According to LDA, a neutral Si monovacancy (site 6 of 6) in SnSi$_{3}$C$_{2}$Ge$_{2}$ (Pm, monoclinic) (32-atom cell) has an electronic density of states near the Fermi level (within about 0.4 eV) of 0.144 states/eV per atom. According to mBEEF, the In$_{2}$Te(100) surface (C2/m, monoclinic) (12.5 Å film) has an electronic density of states near the Fermi level (within about 0.2 eV) of 0.223 states/eV per atom. According to HSE06, neutral antisite Sn on the Pd sublattice (site 2 of 3) in Sr$_{2}$Pd$_{4}$Sn$_{3}$As (P$\bar{4}$m2, tetragonal) (30-atom cell, from the pure elements) (remark: doubtful: it includes the strain energy of another functional's geometry) has an E$_{form}$ of 0.99 eV. At the PBEsol level, the MgPtIn(110) surface (F$\bar{4}$3m, cubic) (13.4 Å film) shows an electronic density of states near the Fermi level (within about 0.2 eV) of 0.523 states/eV per atom. According to r²SCAN, Br substituting for O (2-fold site) in Sr3V2O8 (R-3m) (1 in 16) has a M$_{tot}$ per cell of 1 μB and a largest on-site spin moment of 0.746 μB. According to WC, rhombohedral BiFeO$_{3}$ has a largest on-site spin moment of 3.596 μB. In experiments on BiFeO3 (R3c), the ordered moment is 4.11 μB (rhombohedrally distorted perovskite, single crystal, for Fe). According to HSE06, the K$_{2}$NaNbO$_{4}$(100) surface (I$\bar{4}$, tetragonal) (11.4 Å film) has a VBM depth below vacuum of 5.91 eV. At the r²SCAN+D3(BJ) level, the PtAs(10$\bar{1}$0) surface (P6$_{3}$/mmc, hexagonal) (6.7 Å film) (remark: doubtful: it includes the strain energy of another functional's geometry) shows a γ$_{surf}$ of 0.93 J/m^2. According to HSE06, MgZnSe$_{2}$ (Pmc2$_{1}$, orthorhombic) has a theoretical largest energy gap near the Fermi level of 2.957 eV and a theoretical HOMO-LUMO energy gap ΔE$_{HL}$ of 2.957 eV. According to PET-OMat-S (machine-learned potential), Hf$_{2}$AlN MAX phase (P6$_{3}$/mmc, hexagonal) has a C$_{44}$ of 106.0 GPa, a Poisson's ratio from the Hill-averaged bulk and shear moduli of 0.234, a longitudinal sound speed in the polycrystalline material of 5.199 km s⁻¹, a transverse sound velocity v$_{t}$ of the polycrystalline aggregate of 3.065 km s⁻¹ and a θ$_{D}$ from elastic constants of 402.6 K. According to r²SCAN+rVV10, a Ge-on-N substitution in CdCN$_{2}$ (R$\bar{3}$m, rhombohedral) (1 in 16) has a M$_{tot}$ per cell of 0.996 μB and a largest on-site spin moment of 0.087 μB. At the SOGGA level, a sheet of CaTlI3 (P21/m) (1 layer) shows a VBM depth below vacuum of 5.86 eV. At the HISS level, Ga substituting for In (next to 4 As) in In2Al2PAs3 (Pmm2) (1 in 8) shows a theoretical largest energy gap near the Fermi level of 2.168 eV and a theoretical HOMO-LUMO energy gap ΔE$_{HL}$ of 2.168 eV. According to HISS, a neutral Se monovacancy (site 1 of 4) in Mn$_{3}$Se$_{4}$Te$_{2}$ (P3m1, trigonal) (36-atom cell) has a largest on-site spin moment of 4.212 μB. According to HSE06, a Cd-on-Sn substitution in Ca$_{2}$SnO$_{4}$ (Pbam, orthorhombic) (1 in 4) has a substitution energy E$_{sub}$ of 5.87 eV. At the MACE-MPA-0 (machine-learned potential) level, Ru$_{3}$PtGeSi$_{3}$ (P4mm, tetragonal) shows an atomic volume of 13.3 Å^3/atom. According to HSE06, a neutral Cu vacancy in CuSnSb2 (I-42d) (32-atom cell) has an electronic density of states near the Fermi level (within about 0.4 eV) of 0.433 states/eV per atom. At the r²SCAN level, a Sn-on-In substitution in Ag$_{2}$BiInS$_{4}$ (Pmn2$_{1}$, orthorhombic) (1 in 4) shows a theoretical largest energy gap near the Fermi level of 0.705 eV and a theoretical HOMO-LUMO energy gap ΔE$_{HL}$ of 0.000 eV. At the SevenNet-0 (machine-learned potential) level, an As-on-S substitution (site 2 of 3) in wurtz-stannite Ag$_{2}$CdGeS$_{4}$ (1 in 16) shows a substitution energy E$_{sub}$ of 1.09 eV. At the r²SCAN+rVV10 level, Ba$_{6}$MoWO$_{12}$ (R$\bar{3}$, rhombohedral) (remark: doubtful: it includes the strain energy of another functional's geometry) shows a ΔE$_{f}$ of -2.89 eV per atom. According to HISS+SOC, a (0001)-cut slab of Ca (about 13 Å thick, with Cd for the outermost Ca) has a workfunction of 3.49 eV. At the HSE06 level, Zr$_{3}$PtRhPdAlIn$_{2}$ (Pm, monoclinic) shows an electronic density of states near the Fermi level (within about 0.4 eV) of 0.239 states/eV per atom. At the mBEEF level, La$_{4}$ZnAl$_{2}$ (R$\bar{3}$m, rhombohedral) shows a theoretical bandgap of 0.00 eV. According to mBEEF, TiS (P63/mmc) has an electronic density of states near the Fermi level (within about 0.4 eV) of 0.609 states/eV per atom. At the LDA level, the MgV$_{4}$S$_{8}$(001) surface (F$\bar{4}$3m, cubic) (14.6 Å film) (remark: doubtful) shows a workfunction of 5.58 eV. At the r²SCAN level, an Au-on-Ag substitution (site 2 of 3) in PtAg$_{5}$ (P$\bar{6}$m2, hexagonal) (1 in 20) shows a substitution energy E$_{sub}$ of -0.21 eV. According to HSE12s, WRhPt (Imm2) has an electronic density of states near the Fermi level (within about 0.2 eV) of 0.447 states/eV per atom and a mean Fermi velocity ⟨v$_{F}$⟩ of 7.471 10⁵ m/s. At the r²SCAN0 level, NaRaIrH6 (F-43m) shows a theoretical largest energy gap near the Fermi level of 5.473 eV and a theoretical HOMO-LUMO energy gap ΔE$_{HL}$ of 5.473 eV. According to r²SCAN, a neutral Fe-on-Ni antisite in inverse spinel NiFe2O4 (Imma) (28-atom cell, from the pure elements) has an E$_{form}$ of -0.68 eV. According to LDA, a neutral In monovacancy (site 1 of 3) in In$_{5}$GaP$_{4}$Sb$_{2}$ (C222, orthorhombic) (24-atom cell, from the pure elements) (remark: doubtful: it includes the strain energy of another functional's geometry) has an E$_{form}$ of 2.63 eV. According to BLYP, Sc3Ti5N8 (R-3m) has an electronic density of states near the Fermi level (within about 0.4 eV) of 0.372 states/eV per atom. At the r²SCAN level, a neutral Ni monovacancy (site 2 of 3) in VNi$_{5}$ (Cmmm, orthorhombic) (36-atom cell) shows an average outward breathing displacement of the defect's nearest neighbours of -0.020 Å and a maximum host-atom displacement of 0.041 Å.